Crystal; Space group; System; Theory; Theoretical band gap [eV]; experimental value
Ag3CdNiSe4; P-43m, No. 215; -; SCAN; 0.00; -
MgZn5O6; P3m1; -3% biaxial strain in the (10-10) plane; PBEsol; 0.91; -
2H-LiNbS2; P6_3/mmc, No. 194; -; PBE0@PBE; 1.70; -
AgCuCl2; P3m1, No. 156; +1.2% (0001) biaxial strain; PBE0; 2.78; -
ordered Ba0.5Sr0.5HfS3; P-6m2, No. 187; -; HSE06; 0.81; -
ordered SnS0.75Se0.25; Cmmm, No. 65; -; LDA; 0.00; SnS0.75Se0.25 (alloy, orthorhombic, Pnma): smallest direct gap = 1.2 eV (film, UV-Vis transmission)
ZrGeO4; P-4m2, No. 115; -; r²SCAN; 1.53; -
InAlPCl; R3m; -; vdW-DF-cx; 0.49; -
Mo7Rh; Amm2; -; SCAN; 0.00; -
ordered Hg0.5Mg0.5S; P3m1, No. 156; uniaxial [0001] strain of +2%; BLYP; 0.76; -
rhombohedral Ba2BiTaO6; -; +1.6% (0001) biaxial strain; r²SCAN; 2.88; Ba2BiTaO6 (R-3): band gap = 3.2 eV (film, 40 nm, optical absorption)
zinc-blende CdS; F-43m; at 4 GPa; HSE06; 2.33; CdS (β, zincblende, F-43m) at ambient pressure: band gap = 2.5 eV
Sc2Ru3Pd3C2; P-4m2, No. 115; constrained to the Sc2Ru3Ni3C2 lattice; r²SCAN; 0.00; -
anatase HfO2; I4_1/amd, No. 141; -; GW (G0W0@PBEsol); 6.50; HfO2 (phase not stated): band gap = 6.0 eV
ScGa2AlO6; R3, No. 146; -; PBEsol; 4.09; -
ordered Ge1.5SnSi0.5N4; Pm, No. 6; [100] axis strained by +3%, remaining dimensions unchanged; PBEsol; 1.13; -